[r2SCAN] C5Cs3Hf6O10Zr4 in Cmcm: mass density = 7.59 g/cm³, energy relative to competing phases = 49 meV/atom, E_coh per atom = 6.98 eV atom⁻¹, DOS(EF) = 0.13 per eV per atom
[r2SCAN+U] AuLaMn2O12Te2(001) surface in P-1, on: cation: E_ads (H2O, metal/metalloid ion site) = -1.32 eV, E_ads (NH3, metal/metalloid ion site) = -2.11 eV, relative energy of adsorption ΔEad(H2O) − ΔEad(NH3) at a surface metal or metalloid ion = 0.79 eV
[r2SCANh] Ag23As7BInS32 in P1: mass density = 4.84 g/cm³, energy relative to competing phases = 19 meV/atom
[r2SCAN] HfTiCu in P63/mmc, (21-30) surface: vacuum work function = 3.9 eV
[r2SCAN] C6Sc4SiTa4 in P2/m, point defect He_i (remark: in a cell of 30 atoms): He binding energy (one added atom) = -0.81 eV, relaxation volume of one He interstitial = 4.9 Å^3
[r2SCAN] Cu3Sb4Th3 in I-43d: ΔHf = -0.7 eV atom⁻¹
[r2SCAN+rVV10] CsIr2Si2 in I4/mmm: mass density = 8.05 g/cm³, energy relative to competing phases = 107 meV/atom, E_coh per atom = 5.59 eV atom⁻¹, DOS(EF) = 0.49 per eV per atom
[r2SCAN+rVV10] Ag2GeRaS4(10-14) surface in P3_121: surface energy σ = 0.6 J m⁻²
[r2SCAN+U+rVV10] CFeO6SeTl in R3: mass density = 5.40 g/cm³, energy relative to competing phases = 22 meV/atom
[DD-r2SCANH with spin-orbit coupling] GeMg2Se3 in P-3m1: lowest direct band-to-band transition energy minus band gap in DD-r2SCANH = 0.33 eV
[the study of doping limits (r2SCAN, against HSE06's band edges)] K2TaNbO6 in P4mm: p-type pinning level E_pin − E_VBM = 0.98 eV, n-type dopability limit below the conduction-band minimum (CBM) = -1.30 eV
[r2SCAN] Cd2SnO4 in P4122: V/N = 14 Å³/atom; vs expt.: Cd2SnO4 (Pbam): volume = 12.51 Å³/atom (diffraction)